{"compound": "CdMnS2", "space_group": "Cm, monoclinic", "system": "under uniaxial strain of -2.4% in the [010] direction, other dimensions fixed", "method": "PBEsol", "nearest-neighbor distance averaged over all atoms [Å]": 2.372, "distance from sulfur to the closest atom in its first coordination shell [Å]": 2.333, "longest S–X distance (X = first-shell neighbor) [Å]": 2.503}
{"compound": "VTaO4", "space_group": "Cmmm", "method": "PBE", "formation energy per atom [eV/atom]": -2.58}
{"compound": "Li2TaNbO6", "space_group": "R3", "system": "+1.6% biaxial strain in the (0001) plane", "method": "PBEsol", "relative change in the (0001) interplanar spacing [%]": -0.915}
{"compound": "γ-TiAl", "space_group": "P4/mmm", "method": "PET-OMAD-S (machine-learned potential)", "C44 [GPa]": 109.6, "isotropic Poisson ratio (VRH)": 0.255, "longitudinal wave velocity of the polycrystalline aggregate [km/s]": 6.952, "polycrystalline shear wave velocity [km/s]": 3.988, "Debye temperature from elastic constants [K]": 525.9, "experiment": "TiAl (γ, P4/mmm): Poisson's ratio = 0.238"}
{"compound": "HfTe2", "space_group": "P-3m1", "method": "LDA", "remark": "doubtful: it includes the strain energy of another functional's geometry", "formation energy per atom [eV/atom]": -0.82}
{"compound": "Hf2WVO8", "space_group": "Cmmm, orthorhombic", "method": "HSE06", "maximum local spin moment [μB]": 2.414}
{"compound": "Si2CrMo2N5", "space_group": "R3m", "method": "PBEsol", "remark": "not the ground state; doubtful", "near-Fermi-level density of states (DOS, window half-width ≈ 0.2 eV) [states/eV per atom]": 0.447, "maximum local spin moment [μB]": 1.557}
{"compound": "EuZnSiSe4", "space_group": "Ama2, orthorhombic", "system": "(010) biaxial strain, ε = +1%", "method": "LDA", "net spin moment [μ_B/atom]": 1.00}
{"compound": "PbSrSn2O6", "space_group": "Fm-3m", "method": "PBEsol", "volume per atom [Å^3/atom]": 13.5}
{"compound": "La2CuAl", "space_group": "P4/mmm", "system": "-1.5% uniaxial strain along [001]", "method": "PBE", "mean transverse normal strain [%]": 0.568}
{"compound": "HfSi", "space_group": "P63/mmc", "method": "PBEsol", "volume per atom [Å^3/atom]": 19.5, "experiment": "HfSi (Pnma): volume = 16.97 Å³/atom (diffraction)"}
{"compound": "MoSiC2", "space_group": "P3m1", "method": "r2SCAN", "volume per atom [Å^3/atom]": 11.6}